Simulation summary

compound	symmetry	case	functional	remark	result	lab value
SbVSe₄	-	2D form, uniaxially strained in-plane by +0.8%, normal to a shortest lattice vector	LDA	-	magnetic moment per atom 0.00 Bohr magnetons per atom	-
InGa₃Al₂As₆ (indium gallium aluminum arsenide)	No. 156	(112̄0) in-plane biaxial strain of +0.5%	GFN1-xTB (tight binding)	-	elastic strain energy 0.378 meV atom⁻¹; average in-plane normal stress (+ tensile, − compressive) 0.537 GPa	-
AuCr₂MnO₄ (gold chromium manganese oxide)	No. 12	-	GGA-PBE	doubtful	mean density of states in a window of roughly ±0.2 eV centred on E_F 0.167 states/eV per atom; spin polarization P close to the Fermi level -82.39 %	-
Ba2TiTe4	I4/mmm	-	PET-OMAD-S (machine-learned potential)	-	volume per atom 34.7 Å^3/atom	-
Ni₂AlSb (nickel aluminum antimonide)	No. 99	(100) in-plane biaxial strain of +1.5%	GGA-PBEsol	-	mean density of states in a window of roughly ±0.2 eV centred on E_F 0.417 states/eV per atom; mean carrier speed at the Fermi energy 4.792 10⁵ m/s	-
In₃AlN₄ (indium aluminum nitride)	No. 8	(001) in-plane biaxial strain of -1.5%	r²SCAN	-	longest N–X distance (X = first-shell neighbor) 2.218 Å; strain perpendicular to the (001) plane 1.361 %	-
WMoS₃Se	No. 156	(0001) in-plane biaxial strain of -0.8%	HSE06@PBE	-	calculated bandgap 1.05 eV	-
silicon tetrabromide	No. 14	+1.5% axial strain in the [001] direction	r2SCAN+rVV10	-	calculated direct band gap 4.711 eV	-
GaSbSe₂Te	-	2D form, in-plane ε_xx = ε_yy = +1.5%	LDA	doubtful	conduction band minimum below the vacuum level 5.34 eV	-
GeTeO₄	No. 65	-	GGA-PBEsol	-	volumetric mass density 6.150 g/cm3; ⟨d_NN⟩ 1.960 Å; lattice parameter a 6.755 Å; unit cell dimension b 6.805 Å; lattice parameter c 3.104 Å; average Ge-site bond length (6 nearest neighbors) 1.942 Å	-
B1 lanthanum bismuthide	-	in the unit cell of LaSb	GGA-PBEsol	without LO-TO splitting	highest optical phonon frequency at Γ 120 cm-1	-
B20 manganese monosilicide	No. 198	+1.6% axial strain in the [111] direction	MACE-MPA-0 (machine-learned potential)	-	volume per atom 11.9 Å^3/atom	unstrained MnSi (P213): volume 11.82 Å³/atom (diffraction)
YTaO4	I-4m2	-	GGA-PBEsol	-	lowest optical phonon frequency at Γ (imaginary shown as negative) 11.99 cm-1; mean high-frequency relative permittivity 4.506	-
K4BePAs	R3m	+2.25% shear strain between [1-100] and [0001]	HSE06@PBE	-	calculated direct band gap 1.619 eV	-
intermetallic Ni₃CuAl₄	No. 166	(0001) in-plane biaxial strain of -1%	GGA-PBEsol	-	lattice parameter a 4.036 Å; lattice parameter c 20.09 Å; volumetric mass density 6.111 g/cm3; ⟨d_NN⟩ 2.466 Å; d_min(Cu–first shell) 2.489 Å; longest Cu–X distance (X = first-shell neighbor) 2.546 Å	-
intermetallic TaAl	No. 65	-	PET-OMAD-S (machine-learned potential)	doubtful: it relaxed to a cell whose proportions differ from the given one's by over 8%	modulus of rigidity (Hill average) 52.33 GPa; Young's modulus (Voigt–Reuss–Hill average) 141.4 GPa; ν_VRH 0.352; polycrystalline longitudinal elastic wave velocity v_l 4.648 km s⁻¹; polycrystalline transverse sound velocity 2.224 km s⁻¹; elastic Debye temperature θ_D 293.6 K	-
InGa₃Al₂N₆ (indium gallium aluminum nitride)	No. 8	(001) biaxial strain, ε_∥ = +3%, ε_⊥ = 0	LDA	-	calculated direct band gap 1.736 eV	-
intermetallic Pd₃Bi₂CuSn₂	No. 25	-	r²SCAN	-	volume per atom 21.3 Å^3/atom	-
cubic ceria	-	-	GGA-PBEsol	-	lowest optical phonon frequency at Γ (imaginary shown as negative) 279.8 cm-1; mean high-frequency relative permittivity 7.821; static refractive index n(0) averaged over directions 2.797; extraordinary minus ordinary refractive index 0.000	electronic permittivity 5.31 (single crystal, transmissivity and reflectivity), refractive index 2.2 (cubic, at 5000 nm)
Al₃P₂As	No. 44	-	r2SCAN+D3(BJ)-ATM	-	calculated bandgap 1.79 eV	-
rock-salt lanthanum arsenide	-	-	PET-OMat-S (machine-learned potential)	-	volume per atom 29.7 Å^3/atom	volume 28.72 Å³/atom (diffraction)
CdGeBi₂	No. 115	-	GGA-PBEsol	-	calculated bandgap 0.00 eV	-
AuCrS₂ (gold chromium sulfide)	No. 166	-	PBEsol+U	-	magnetic moment per atom 0.00 Bohr magnetons per atom	-
NbMnB (niobium manganese boride)	No. 189	-	LDA	-	calculated bandgap 0.00 eV	-